Computed values

GaInAs2 (P3m1, #156) (using the GaInP2 cell parameters) was studied in PET-OMAD-S (machine-learned potential) (remark: without LO-TO splitting), where its highest zone-center phonon frequency equals 287 cm-1. A freestanding sheet of CdCl2 was studied in SCAN (remark: without LO-TO splitting), where its highest zone-center phonon frequency equals 214 cm-1. rock-salt LaAs (Fm-3m) was studied in PBEsol (remark: without LO-TO splitting), where its highest zone-center phonon frequency equals 130 cm-1. Within optB88-vdW, ZrTiS4 (P-3m1, #164) (+1.8% shear, axes [0001] and [1-100]) (remark: without LO-TO splitting) is found to have a highest zone-center phonon frequency of 358 cm-1. Within PET-MAD-S 1.6 (machine-learned potential), Zr2SbAs3S12 (Pm, #6) (remark: without LO-TO splitting) is found to have a highest zone-center phonon frequency of 461 cm-1. WMoS2Se2 (P-6m2, #187) (uniaxially strained by -1% along [1-100]) was studied in GFN1-xTB (tight binding) (remark: without LO-TO splitting), where its highest zone-center phonon frequency equals 439 cm-1. Within rigid-ion Morse (force field), SrCaZr2O6 (P4/mmm, #123) (remark: without LO-TO splitting) is found to have a highest zone-center phonon frequency of 920 cm-1. Within PET-OMat-S (machine-learned potential), MnZnHf2O6 (R3) (remark: without LO-TO splitting) is found to have a highest zone-center phonon frequency of 642 cm-1. Within PET-OMAD-S+D3(BJ) (machine-learned potential), RbCdI3 (P63mc, #186) (remark: without LO-TO splitting) is found to have a highest zone-center phonon frequency of 158 cm-1. RbCdSb (P4/nmm, #129) (+2.4% (001) biaxial strain) was studied in PBEsol (remark: without LO-TO splitting), where its highest zone-center phonon frequency equals 134 cm-1. HfZr3Se8 (P-3m1, #164) (+1.6% (0001) biaxial strain) was studied in r²SCAN+rVV10 (remark: without LO-TO splitting), where its highest zone-center phonon frequency equals 252 cm-1. B2 PtAl (Pm-3m, #221) (+1.5% (001) biaxial strain) was studied in PBE (remark: without LO-TO splitting), where its highest zone-center phonon frequency equals 211 cm-1. Within PET-OMat-S (machine-learned potential), InN (-2% (10-10) biaxial strain) (remark: without LO-TO splitting) is found to have a highest zone-center phonon frequency of 556 cm-1. Experimentally, InN (F-43m) has a highest zone-centre phonon of 457 cm⁻¹ (film, Raman scattering). 1T-NbSe2 (P-3m1) (-1.5% biaxial strain in the (0001) plane, other dimensions held) was studied in PBE+D3(BJ) (remark: without LO-TO splitting), where its highest zone-center phonon frequency equals 318 cm-1. InCu3O2 (R-3m, #166) was studied in SevenNet-0 (machine-learned potential) (remark: doubtful: it relaxed to a cell whose proportions differ from the given one's by over 8%; without LO-TO splitting), where its highest zone-center phonon frequency equals 571 cm-1. Within SevenNet-l3i5+D3(BJ) (machine-learned potential), HfSi5C6 (P3m1) (remark: without LO-TO splitting) is found to have a highest zone-center phonon frequency of 878 cm-1. L12 ScAl3 (+1.5% biaxial strain parallel to (001), zero out-of-plane strain) was studied in PBE (remark: without LO-TO splitting), where its highest zone-center phonon frequency equals 317 cm-1. Si-XII (+1% (0001) biaxial strain) was studied in PBEsol (remark: without LO-TO splitting), where its highest zone-center phonon frequency equals 472 cm-1. In the lab, unstrained Si (diamond, Fd-3m) shows a highest zone-centre phonon of 15.56 THz (Raman spectroscopy). Al2NP (P-4m2, #115) was studied in PBE (remark: without LO-TO splitting), where its highest zone-center phonon frequency equals 590 cm-1. zinc-blende ZnS (F-43m, #216) (+3% (001) biaxial strain) was studied in PET-OMat-S (machine-learned potential) (remark: without LO-TO splitting), where its highest zone-center phonon frequency equals 248 cm-1. Measurements on unstrained ZnS (F-43m) find a highest zone-centre phonon of 276.9 cm⁻¹ (inelastic neutron scattering at room temperature). LuInGa2O6 (P-3m1) was studied in SevenNet-0+D3(BJ) (machine-learned potential) (remark: without LO-TO splitting), where its highest zone-center phonon frequency equals 676 cm-1. Within PBEsol, Ru2P (Fm-3m, #225) (remark: without LO-TO splitting) is found to have a highest zone-center phonon frequency of 372 cm-1. A freestanding sheet of ZrS2 was studied in SevenNet-0+D3(BJ) (machine-learned potential) (remark: without LO-TO splitting), where its highest zone-center phonon frequency equals 320 cm-1. A freestanding sheet of MoTe2 was studied in r²SCAN (remark: without LO-TO splitting), where its highest zone-center phonon frequency equals 293 cm-1. Within MACE-MPA-0 (machine-learned potential), Pb2BiVO6 (P4/mmm, #123) (remark: not the ground state; without LO-TO splitting) is found to have a highest zone-center phonon frequency of 679 cm-1. Within PBE, AgF2H (R-3m) (remark: doubtful; without LO-TO splitting) is found to have a highest zone-center phonon frequency of 1566 cm-1. WC-type MoN was studied in PBEsol (remark: without LO-TO splitting), where its highest zone-center phonon frequency equals 504 cm-1. PbGe7 (P3m1) was studied in PET-MAD-S 1.6 (machine-learned potential) (remark: without LO-TO splitting), where its highest zone-center phonon frequency equals 275 cm-1. Within PET-OMat-S (machine-learned potential), ZrSe (P63/mmc, #194) (remark: without LO-TO splitting) is found to have a highest zone-center phonon frequency of 209 cm-1. Within PBE, zinc-blende FeN (+1.5% (001) biaxial strain) (remark: without LO-TO splitting) is found to have a highest zone-center phonon frequency of 625 cm-1. Within LDA, SnGeO4 (Cmmm) (remark: without LO-TO splitting) is found to have a highest zone-center phonon frequency of 807 cm-1. B2 TiRu was studied in r²SCAN (remark: without LO-TO splitting), where its highest zone-center phonon frequency equals 231 cm-1.